Simulation summary

## orthorhombic W4Ag3 (Fmm2, No. 42)
vdW-DF-cx results
density of states within about 0.2 eV of the Fermi level: 0.609 states/eV per atom

## rhombohedral Co3PdSi4 (R3, No. 146)
r²SCAN results
density of states within about 0.2 eV of the Fermi level: 0.420 states/eV per atom

## monoclinic ordered Ta0.25Nb0.75C (C2/m, No. 12), at 3 GPa
PW91 results
density of states within about 0.2 eV of the Fermi level: 0.362 states/eV per atom

## hexagonal ZnSn3 (P6_3/mmc, No. 194)
DFT-LDA results
density of states within about 0.2 eV of the Fermi level: 0.459 states/eV per atom

## C15 YFe2 (Fd-3m), -3% biaxial strain in the (111) plane
GGA-PBE results
density of states within about 0.2 eV of the Fermi level: 0.978 states/eV per atom
spin polarisation near the Fermi level: -1.16 %
largest spin moment on one atom: 1.851 μB
mean in-plane stress, positive in tension: -6.088 GPa
lab value: unstrained YFe2 (cubic, Fd-3m): ordered moment 1.77 μB (for Fe, from net magnetization and neutron Y moment)

## cubic ReO3 (Pm-3m), at 10 GPa
optB88-vdW results
remark: doubtful
density of states within about 0.2 eV of the Fermi level: 0.211 states/eV per atom

## NiAs-type ScTe (P63/mmc), +2% biaxial strain in the (0001) plane
DFT-LDA results
density of states within about 0.2 eV of the Fermi level: 0.778 states/eV per atom

## cubic Li2TlIn (F-43m, No. 216)
GGA-PBE results
density of states within about 0.2 eV of the Fermi level: 0.256 states/eV per atom
mean Fermi velocity: 7.357 10⁵ m/s
elastic constant C11: 25.94 GPa
elastic constant C12: 29.92 GPa
elastic constant C44: 15.98 GPa

## hexagonal CaPt5 (P6/mmm, No. 191), +1% biaxial strain in the (11-20) plane
GGA-PBEsol results
density of states within about 0.2 eV of the Fermi level: 0.594 states/eV per atom
energy relative to the unstrained cell: 3.926 meV/atom
mean in-plane stress, positive in tension: 3.562 GPa

## PdNiGe (P3m1), +1.6% biaxial strain in the (0001) plane, other dimensions held
AM05 results
density of states within about 0.2 eV of the Fermi level: 0.543 states/eV per atom

## RhAl2 (Fm-3m), on the lattice of PtAl2
WC results
density of states within about 0.2 eV of the Fermi level: 0.492 states/eV per atom
mean Fermi velocity: 7.900 10⁵ m/s

## cubic MgCAg3 (Pm-3m, No. 221)
GGA-PBEsol results
density of states within about 0.2 eV of the Fermi level: 0.167 states/eV per atom
Drude plasma energy (mean over directions): 5.328 eV
resistivity times mean free path, ρλ (mean over directions): 17.61 10⁻¹⁶ Ω m²

## tetragonal MoGeSi (I4mm, No. 107)
RPBE results
density of states within about 0.2 eV of the Fermi level: 0.134 states/eV per atom

## tetragonal Li2BiPO6 (P4/m, No. 83), at 6 GPa
optB88-vdW results
density of states within about 0.2 eV of the Fermi level: 0.526 states/eV per atom

## orthorhombic LuGe2 (Cmmm, No. 65), +2% biaxial strain in the (100) plane
optB86b-vdW results
density of states within about 0.2 eV of the Fermi level: 0.424 states/eV per atom

## tetragonal YHfRu2 (P4/mmm, No. 123)
GGA-PBE results
density of states within about 0.2 eV of the Fermi level: 0.421 states/eV per atom
mean Fermi velocity: 6.703 10⁵ m/s

## trigonal Mo2IrCo (P3m1, No. 156)
GGA-PBEsol results
density of states within about 0.2 eV of the Fermi level: 0.964 states/eV per atom
mean Fermi velocity: 3.518 10⁵ m/s
spin polarisation near the Fermi level: -19.52 %
largest spin moment on one atom: 0.717 μB

## rhombohedral ZrNbCN (R3m, No. 160)
GGA-PBE results
density of states within about 0.2 eV of the Fermi level: 0.347 states/eV per atom
mean Fermi velocity: 6.437 10⁵ m/s

## tetragonal MgN2 (I4/mmm, No. 139)
r²SCAN results
density of states within about 0.2 eV of the Fermi level: 0.486 states/eV per atom
mean Fermi velocity: 4.457 10⁵ m/s

## monoclinic Sn2CGe (Pm, No. 6)
GGA-PBEsol results
remark: doubtful
density of states within about 0.2 eV of the Fermi level: 0.365 states/eV per atom

## orthorhombic Nb3TaCN3 (Pmm2, No. 25), on the lattice of Nb3VCN3
r²SCAN results
density of states within about 0.2 eV of the Fermi level: 0.434 states/eV per atom

## AlB2-type TaB2 (P6/mmm), on the lattice of MoB2
GGA-PBEsol results
density of states within about 0.2 eV of the Fermi level: 0.311 states/eV per atom
mean Fermi velocity: 9.349 10⁵ m/s
shear modulus (Hill average): 245.9 GPa
Young's modulus (Hill average): 607.8 GPa
elastic constant C11: 747.0 GPa
elastic constant C12: 181.5 GPa
lab value: unstrained TaB2 (P6/mmm): shear modulus 228 GPa (powder), Young's modulus 550 GPa

## WMoN2 (Pmm2), +2% biaxial strain in the (001) plane
GGA-PBE results
density of states within about 0.2 eV of the Fermi level: 0.547 states/eV per atom
mean Fermi velocity: 5.157 10⁵ m/s
energy relative to the unstrained cell: 18.78 meV/atom
mean in-plane stress, positive in tension: 14.13 GPa

## tetragonal AgAuO (P4/mmm, No. 123), at 2.5 GPa
GGA-PBE results
density of states within about 0.2 eV of the Fermi level: 0.233 states/eV per atom
mean Fermi velocity: 7.590 10⁵ m/s